Calculated properties

formula  symmetry  system  measured  method  atomic volume [Å3/atom]
cubic PbCsBr3  -  -1% uniaxial strain parallel to [110]  unstrained PbCsBr3 (Pm-3m): volume 40.45 Å³/atom (diffraction)  DFT (PBEsol)  40.6
triclinic CrPt2CoO4 (chromium platinum cobalt oxide)  P-1  under biaxial strain of +2.4% in the (010) plane  -  PET-OMat-S (machine-learned potential)  11.4